{"compound": "Li-Cu-Ga compound Li₂CuGa₂", "space_group": "#166", "system": "(0001) surface", "method": "r2SCAN meta-GGA", "work function [eV]": 2.4}
{"compound": "lanthanum disilicide", "space_group": "#191", "system": "(21-31) surface", "method": "r2SCAN meta-GGA", "work function [eV]": 3.6}
{"compound": "CsCl-type ScIr", "system": "(111) surface", "method": "DFT (PBEsol)", "work function [eV]": 3.9}
{"compound": "CrB-type ZrAl", "space_group": "#63", "system": "(130) surface", "method": "r2SCAN meta-GGA", "work function [eV]": 4.1}
{"compound": "V-Ru-Os compound V₂RuOs", "space_group": "#225", "system": "(111) surface", "method": "r2SCAN meta-GGA", "work function [eV]": 4.2}
{"compound": "Fe-Co-Al compound Fe₅Co₆Al", "space_group": "#71", "system": "(123) surface", "method": "r2SCAN meta-GGA", "work function [eV]": 4.9}
{"compound": "L12 Pd3Sn", "space_group": "Pm-3m", "system": "(111) surface", "method": "r²SCAN+rVV10", "work function [eV]": 4.8}
{"compound": "Cs-Hg-Bi compound CsHg₂Bi", "space_group": "#62", "system": "(011) surface", "method": "r2SCAN meta-GGA", "work function [eV]": 2.3}
{"compound": "Ti3SiO", "space_group": "Cmcm", "system": "(010) surface", "method": "r²SCAN+rVV10", "work function [eV]": 3.8}
{"compound": "rubidium cadmium germanide (RbCdGe)", "space_group": "#14", "system": "(10-1) surface", "method": "r2SCAN meta-GGA", "work function [eV]": 2.6}
{"compound": "ZrTa3C4", "space_group": "C2/m", "system": "(31-1) surface", "method": "r2SCAN meta-GGA", "work function [eV]": 3.3}
{"compound": "tantalum gallium nitride (Ta₄Ga₂N)", "space_group": "#55", "system": "(010) surface", "method": "r²SCAN+rVV10", "work function [eV]": 4.2}
{"compound": "Hf-Ni compound Hf₃Ni₅", "space_group": "#63", "system": "(110) surface, no spin", "method": "r2SCAN meta-GGA", "work function [eV]": 4.1}
{"compound": "Y-Ru-In compound YRuIn₅", "space_group": "#123", "system": "(112) surface", "method": "r2SCAN meta-GGA", "work function [eV]": 4.2}
{"compound": "rhodium boride (Rh₅B₄)", "space_group": "#194", "system": "(10-19) surface", "method": "r2SCAN meta-GGA", "work function [eV]": 4.9}
{"compound": "lithium calcium iridium germanide (LiCaIr₄Ge₄)", "space_group": "#123", "system": "(001) surface", "method": "r2SCAN meta-GGA", "work function [eV]": 3.6}
{"compound": "YRhCd2", "space_group": "Cmcm", "system": "(010) surface", "method": "r2SCAN meta-GGA", "work function [eV]": 3.2}
{"compound": "beta-MoB", "space_group": "Cmcm", "system": "(010) surface", "method": "r²SCAN+rVV10", "work function [eV]": 4.7}
{"compound": "LaNi4B", "space_group": "P6/mmm", "system": "(11-22) surface, no spin", "method": "r2SCAN meta-GGA", "work function [eV]": 3.5}
{"compound": "lithium yttrium arsenide (Li₄YAs₂)", "space_group": "#166", "system": "(0001) surface", "method": "r2SCAN meta-GGA", "work function [eV]": 2.0}
{"compound": "C", "space_group": "R-3m", "system": "(0001) surface", "method": "r²SCAN+D4", "work function [eV]": 4.3, "experiment": "C (graphite (HOPG), P63/mmc): work function 4.56 eV ((0001) face, UPS secondary electron cut-off)"}
{"compound": "V₂SiC", "space_group": "#194", "system": "(10-10) surface", "method": "r2SCAN meta-GGA", "work function [eV]": 4.1}
{"compound": "hafnium tantalum boride (HfTaB₃)", "space_group": "#63", "system": "(170) surface", "method": "r2SCAN meta-GGA", "work function [eV]": 4.5}
{"compound": "hafnium gallium germanide (HfGaGe)", "space_group": "#63", "system": "(131) surface", "method": "r²SCAN+rVV10", "work function [eV]": 4.1}